According to rVV10, Ge2SeTe in R3m (remark: without LO-TO splitting) has a highest optical phonon frequency at Γ of 199 1/cm.

At the HISS level, TiRh2Ga in I4/mmm shows a mean atomic volume of 13.8 Å³/atom.

According to HSE06, AgInSb in P4/nmm has a D(E) averaged from about 0.2 eV below to about 0.2 eV above EF of 0.418 states/eV per atom.

At the AM05 level, PbSiGe2 in C2/m shows a theoretical VBM–CBM gap of 0.00 eV.

At the PBEsol level, TiSi2C3 in P3m1 (+1% biaxial strain in the (10-10) plane) (remark: without LO-TO splitting) shows a highest optical phonon frequency at Γ of 797 1/cm.

According to r2SCAN+rVV10, Cd3Zn5O8 in P3m1 has a ΔHf of -1.44 eV atom⁻¹.

According to PET-MAD-S 1.6 (machine-learned potential), SrY2F8 in C2/m (-0.5% uniaxial strain along [001]) has a mean atomic volume of 13.2 Å³/atom.

At the PET-OMat-S+D3(BJ) (machine-learned potential) level, Na3Ag3As2 in R-3m shows a compression modulus of 37 GPa.

According to r2SCAN+rVV10, HfMoS3Te in P3m1 (-0.8% biaxial strain in the (0001) plane) has a mean atomic volume of 21.4 Å³/atom.

At the PBEsol level, GaIn3P4 in Pmn2_1 shows a lowest ω_opt(Γ) (< 0 if imaginary) of 51.52 1/cm.

At the PBEsol level, Ba6Se3TeS2 in C2/m shows a mean atomic volume of 35.1 Å³/atom.

At the HSE06 level, L12 FePd3 in Pm-3m shows a lowest ω_opt(Γ) (< 0 if imaginary) of 133.5 1/cm.

At the r²SCAN level, Mg3ZnSi2O8 in P-3m1 shows a ΔHf of -2.78 eV atom⁻¹.

At the r2SCAN-L level, BaPbBO3Br in P3 shows a mean atomic volume of 22.9 Å³/atom.

According to r²SCAN, InGaSe2 in P-1 has an orientationally averaged electronic relative permittivity εr,∞ of 9.265 and a polarization-averaged long-wavelength refractive index of 3.044.

At the r²SCAN level, InScGaY2N5 in Cm shows a theoretical density of 5.141 g/cc, a mean nearest-neighbour (NN) spacing of 2.099 Å, an a of 18.43 Å, a cell length b of 3.531 Å, a c of 4.913 Å and a conventional unit cell angle β of 105.3 deg.

According to r²SCAN, Sc3AlN4 in I4/mmm has a mean atomic volume of 10.8 Å³/atom.

At the MS-B86bl level, BaCa2LaIr in P4/mmm (on the lattice of BaCa2LaNi) shows a D(E) averaged from about 0.2 eV below to about 0.2 eV above EF of 0.812 states/eV per atom.

At the r2SCAN+SOC level, Cd2PtAg in P4/mmm (on the lattice of Mg2PtAg) shows a D(E) averaged from about 0.2 eV below to about 0.2 eV above EF of 0.344 states/eV per atom.

According to PBEsol, Rh2Ni2AsP in P4mm (remark: without LO-TO splitting) has a highest optical phonon frequency at Γ of 443 1/cm.

At the vdW-DF-cx level, GaB3N2P2 in Imm2 (remark: doubtful: it includes the strain energy of another functional's geometry) shows a ΔHf of -0.15 eV atom⁻¹.

At the SCAN level, Mg3ZnN in Pm-3m (remark: doubtful: it includes the strain energy of another functional's geometry) shows a ΔHf of -0.41 eV atom⁻¹.

At the r²SCAN level, Li3Cu2 in Fmmm shows a mean atomic volume of 14.8 Å³/atom.

At the PBEsol level, γ′-TiCo3 (-2.4% biaxial strain in the (111) plane) (remark: doubtful: the cells may be in different spin or electronic states, so their differences needn't come from the stated change; without LO-TO splitting) shows a highest optical phonon frequency at Γ of 313 1/cm.

According to SG4, wurtzite zinc monosulfide in P6_3mc (+0.75% shear strain between [0001] and [1-100]) has an elastic strain energy of 0.101 meV/atom and a shear component of the stress tensor of 0.204 GPa.

According to r²SCAN, Cs2CaCd2S4 in C2/m (+1.2% uniaxial strain along [100]) has a mean atomic volume of 29.5 Å³/atom.

According to HSE06+BSE, HfZrO4 in P-4m2 (at 5 GPa) has an Eb^exc of the direct-exciton ground state of 0.408 eV, an EX (lowest bright state) of 5.372 eV and a refractive index at λ = 589 nm from the Bethe–Salpeter equation of 2.333.

At the rev-vdW-DF2 level, CdI2-type stannic selenide (+1% uniaxial strain along [0001]) (remark: doubtful: two programs disagree under rev-vdW-DF2) shows a theoretical minimum vertical band gap of 0.761 eV. As measured, unstrained SnSe2 (CdI2 type (C6), P-3m1) has a smallest direct gap of 1.62 eV (direct transition, optical absorption).

At the PBEsol0 level, NiWO4 in P2/c (-1% biaxial strain in the (001) plane) (remark: not the ground state) shows a highest spin moment of any atom of 1.727 Bohr magnetons. In experiments on unstrained NiWO4 (P2/c), the ordered moment is 2.25 μB (single crystal, for Ni, single-crystal neutron diffraction).

At the PBEsol+DMFT level, TaWMo4 in Cmmm shows a long-time d-shell moment in the paramagnet (maximum over sites) of 0.061 Bohr magnetons, an instantaneous d-shell moment (maximum over sites) of 1.736 Bohr magnetons and a m*/m_band of 1.062.

According to r²SCAN, Cs2AgAs in Cmcm (+4.5% biaxial strain in the (001) plane, other dimensions held) (remark: doubtful) has an orientationally averaged electronic relative permittivity εr,∞ of 5.974 and a polarization-averaged long-wavelength refractive index of 2.444.

According to r²SCAN, AgCuSb in F-43m (-4.5% biaxial strain in the (001) plane) has a D(E) averaged from about 0.2 eV below to about 0.2 eV above EF of 0.336 states/eV per atom, an average electron speed at the Fermi level of 9.445 10⁵ m/s and an average in-plane normal stress (+ tensile, − compressive) of -4.375 GPa.